DFT results

r2SCAN shifted to the HSE06 gap run on LiBi2IrO6 (space group P2_1/c) finished: refractive index at 589 nm at 3° to the c axis = 2.41, real part of the refractive index for E ∥ b at 589 nm = 1.89, refractive index nearly perpendicular to (100) at a wavelength of 589 nm = 1.89
r2SCAN+rVV10 run on BiN2F3 (space group P21/m) finished: nearest-neighbour N–N distance = 1.09 Å, Bi–F nearest-neighbor distance = 2.13 Å
r²SCAN run on TaPd6Cu (space group P4/mmm) (remark: metallic, and in good metals electrons carry most of the heat) finished: ratio of bulk modulus to shear modulus = 2.82, longitudinal speed of sound = 4.83 km/s, vt = 2.37 km/s, Debye velocity = 2.66 km/s, Debye temperature (ΘD) = 323 K, amorphous limit of the lattice thermal conductivity = 0.89 W/mK
r2SCAN+rVV10 run on Sc(NH3)Cl3 (space group P-1) finished: elastic constant C44 = 5.6 GPa, elastic constant C55 = 8.2 GPa, elastic constant C66 = 4.8 GPa, elastic constant C14 = -2.1 GPa, elastic constant C15 = -1.9 GPa, elastic constant C16 = 1.0 GPa
r²SCAN run on Ag2Cr2PS6 (space group C2/m) finished: theoretical band gap = 0.74 eV
r2SCAN+rVV10 run on Fr2Cu2TiTe4 (space group C222) finished: volume = 32.8 Å3/atom
r²SCAN run on YbIrSb (space group Pnma) finished: electric field gradient Vzz at Sb = 10.8 ×10²¹ V/m², (Vxx − Vyy)/Vzz at the Sb site = 0.06, modulus of the antimony nuclear quadrupole coupling e²Qq/h = 142 MHz, highest Sb NQR frequency = 42.5 MHz
r²SCAN run on Sc4RuAg (space group P4/mmm) finished: Sc 3d PDOS per atom integrated over occupied states = 1.8, EF-referenced center of mass of the occupied Sc 3d partial DOS = -1.24 eV, Ru 4d PDOS per atom integrated over occupied states = 7.5, EF-referenced center of mass of the occupied Ru 4d partial DOS = -2.05 eV, Ag 4d PDOS per atom integrated over occupied states = 9.7, EF-referenced center of mass of the occupied Ag 4d partial DOS = -5.32 eV
r²SCAN run on SrCa5Mg3 (space group P63/mcm) finished: colour parameter L* = 84, CIE 1976 a* coordinate = 2, b* = 5, chroma (C*ab) = 5
r2SCAN+U run on LiCrSnCl6 (space group P-31c) finished: electric field gradient Vzz at Li = 0.012 ×10²¹ V/m², (Vxx − Vyy)/Vzz at the Li site = 0.00, modulus of the lithium nuclear quadrupole coupling e²Qq/h = 0.012 MHz, highest Li NQR frequency = 0.006 MHz, electric field gradient Vzz at Cr = 0.009 ×10²¹ V/m², (Vxx − Vyy)/Vzz at the Cr site = 0.94
r²SCAN run on Ba3SrIrO6 (space group R-3c) finished: total magnetic moment per atom = 0.09 Bohr magnetons per atom
r²SCAN run on ordered Mg2.5Zn0.5Ag2 (space group P4/mmm) finished: elastic constant C11 = 89.3 GPa, elastic constant C12 = 56.3 GPa, elastic constant C13 = 58.9 GPa, elastic constant C33 = 86.4 GPa, elastic constant C44 = 57.1 GPa, elastic constant C66 = 52.7 GPa
r²SCAN run on TiNi2ZnAl4 (space group I4/mmm) finished: colour parameter L* = 75, CIE 1976 a* coordinate = 0.00, b* = 1, chroma (C*ab) = 1
r2SCAN+U run on Na4CoPd3O8 (space group C2/m) finished: volume = 11.4 Å3/atom
r²SCAN run on BaZn2InSn (space group P4/nmm) finished: imaginary part of the interband dielectric function at 0.5 eV = 30, imaginary part of the interband dielectric function at 0.75 eV = 19, imaginary part of the interband dielectric function at 1 eV = 15, imaginary part of the interband dielectric function at 1.25 eV = 17, imaginary part of the interband dielectric function at 1.5 eV = 19, imaginary part of the interband dielectric function at 2 eV = 20
HSE06 run on C13H10ClN3O3 (space group P-1) finished: theoretical band gap = 3.74 eV
r²SCAN run on monoclinic Bi2Te2O5(TeO3)2 finished: elastic constant C44 = 22.4 GPa, elastic constant C55 = 20.7 GPa, elastic constant C66 = 37.1 GPa, elastic constant C15 = -5.4 GPa, elastic constant C25 = 11.9 GPa, elastic constant C35 = 5.1 GPa
r2SCAN+U run on AgCuVO4 (space group I-4) finished: largest spin magnetic moment in an atom-centered sphere = 0.67 Bohr magnetons; vs experiment: AgCuVO4 (Pnma): ordered moment = 0.13 μB (for Cu, 0.13 K, neutron powder diffraction)
r²SCAN run on Y2Ni3CuP4 (space group P-4m2) finished: Fermi-level density of states = 0.30 per eV per atom
r²SCAN run on Ca2Pt4Ge3Si (space group P-4m2) finished: Pt–Ge nearest-neighbor distance = 2.47 Å, Pt–Si nearest-neighbor distance = 2.47 Å, Ca–Ge nearest-neighbor distance = 3.25 Å
r2SCAN shifted to the HSE06 gap run on Ca2Pb (space group Pnma) finished: theoretical energy difference ΔE (absorption onset minus band gap) = 0.74 eV, photon energy at which the direct absorption coefficient reaches 10 μm⁻¹ = 1.42 eV, direct contribution to the absorption coefficient at 589 nm = 78 per μm, photovoltaic efficiency limit of a 0.5 μm film from direct optical transitions = 5.5 %
r²SCAN run on Ni7AlAs2Te2 (space group I4/mmm) finished: spectral reflectance R(λ) at 450 nm = 57 %, spectral reflectance R(λ) at 550 nm = 64 %, spectral reflectance R(λ) at 633 nm = 67 %, spectral reflectance R(λ) at 650 nm = 68 %
HSE06 run on Na2Tl2MnO6 (space group C2/m) finished: theoretical band gap = 2.45 eV
r²SCAN run on Sc3Ag4Ge2 (space group P-62m) finished: volume = 18.8 Å3/atom